N12 run on BaMgAg2As2O8 in P-3 finished: average volume per atom = 13 Å³/atom
HSE run on In₂AuNi₂ in P3m1, trigonal, pressurized to 4 GPa finished: average volume per atom = 16 Å³/atom
SevenNet-0 (machine-learned potential) run on Al₅Cu₂ in I4/mmm, tetragonal (remark: doubtful: it relaxed to a cell whose proportions differ from the given one's by over 8%) finished: average volume per atom = 15 Å³/atom
vdW-DF-C09 run on Sn₂Cu in Fm3̄m, cubic finished: average volume per atom = 22 Å³/atom
HSE run on SrCu2GeS4 in I-42m finished: average volume per atom = 21 Å³/atom; vs observed: SrCu2GeS4 (P32): volume = 20.81 Å³/atom (diffraction)
GGA-PBEsol run on Ni₄Zr₃Si₃Ge in Imm2, orthorhombic, under biaxial strain of -1% in the (001) plane finished: average volume per atom = 14 Å³/atom
GGA-PBEsol run on Bi₂Sr₄S in I4/mmm, tetragonal finished: average volume per atom = 37 Å³/atom
r²SCAN run on Li₂Si₃O₇ in Pbcm, orthorhombic, ε_[100] = -1.6%, uniaxial finished: average volume per atom = 12 Å³/atom; vs observed: unstrained Li2Si3O7 (Pbcm): volume = 11.95 Å³/atom (298 K, diffraction)
r²SCAN run on RhSrRbF₆ in F4̄3m, cubic finished: average volume per atom = 15 Å³/atom
PET-OMat-S (machine-learned potential) run on Ta₂Se₃ in P2₁/m, monoclinic, under biaxial strain of +1.5% in the (001) plane finished: average volume per atom = 21 Å³/atom
r2SCAN+D3(BJ) run on CClN in Pmmn, orthorhombic finished: average volume per atom = 19 Å³/atom; vs observed: volume = 21.63 Å³/atom (diffraction)
r²SCAN run on Mg5Ag6In in Immm finished: average volume per atom = 18 Å³/atom